PET-MAD-S 1.6+D3(BJ) (machine-learned potential) run on silver tetracyanoborate (space group P-43m, cubic), [111] axis strained uniaxially by +1.5% finished: volume per atom = 19 Å^3/atom
HSE06+D3 run on Ga2SeS (space group P3m1) finished: volume per atom = 24 Å^3/atom
MACE-MPA-0 (machine-learned potential) run on white tin (elemental tin) finished: volume per atom = 28 Å^3/atom; vs measured: volume 27.06 Å³/atom (298 K, diffraction)
DFT (PBEsol) run on NbW3GeSi7 (space group P4mm, tetragonal) finished: volume per atom = 14 Å^3/atom
PET-OMat-S (machine-learned potential) run on NiCuTa (space group P63/mmc, hexagonal) finished: volume per atom = 14 Å^3/atom
r2SCAN+SOC run on Nb4B2SnTe (space group P-6m2, hexagonal), [11-20] axis strained uniaxially by +1.2% finished: volume per atom = 17 Å^3/atom
r2SCAN meta-GGA run on ordered BeS0.5Se0.5 (space group P-4m2, tetragonal), P = 4.5 GPa finished: volume per atom = 15 Å^3/atom
PET-MAD-S 1.6 (machine-learned potential) run on Ca3GaN3 (space group P4/mmm) finished: volume per atom = 16 Å^3/atom
rVV10 run on Pt2SnS2TeSe3 (space group Cm, monoclinic) finished: volume per atom = 23 Å^3/atom
rev-vdW-DF2 run on InCuZnZr (space group F-43m, cubic) finished: volume per atom = 17 Å^3/atom
HSE06 hybrid DFT run on NiRhIr2 (space group I-4m2, tetragonal) finished: volume per atom = 13 Å^3/atom
r2SCAN+SOC run on Hf3W2 (space group R-3m) finished: volume per atom = 19 Å^3/atom
r2SCAN meta-GGA run on In6NP4As (space group P3m1, trigonal), P = 1 GPa finished: volume per atom = 24 Å^3/atom
r2SCAN meta-GGA run on Mn3Ti2Y (space group P4/mmm, tetragonal) (remark: doubtful) finished: volume per atom = 18 Å^3/atom
HSE06 hybrid DFT run on Pt10RhIr (space group I4/mmm, tetragonal) finished: volume per atom = 15 Å^3/atom
HSEsol run on ordered Ge0.5Si4.5C (space group Pmm2, orthorhombic), [100] axis strained uniaxially by +2.4% finished: volume per atom = 16 Å^3/atom
vdW-DF run on Si2CGe (space group Pmm2, orthorhombic), [010] axis strained uniaxially by -0.75% finished: volume per atom = 17 Å^3/atom
r2SCAN meta-GGA run on AlNa2I3 (space group Immm, orthorhombic) finished: volume per atom = 35 Å^3/atom
DFT (PBEsol) run on CdGe2O5 (space group C2/c, monoclinic) finished: volume per atom = 11 Å^3/atom
DFT (PBEsol) run on AlGa3Ca (space group I4mm, tetragonal), P = 4 GPa finished: volume per atom = 19 Å^3/atom
HISS+SOC run on ordered CdS0.25Te0.75 (space group Amm2, orthorhombic) finished: volume per atom = 32 Å^3/atom
MACE-MPA-0 (machine-learned potential) run on ordered In0.75Ga0.25P (space group P3m1, trigonal) finished: volume per atom = 25 Å^3/atom
DFT (PBEsol) run on Ca3Zn2Ga (space group P4/mmm), -1% biaxial strain in the (100) plane finished: volume per atom = 23 Å^3/atom
DFT (PBEsol) run on B2PSb (space group Pmc21, orthorhombic) finished: volume per atom = 14 Å^3/atom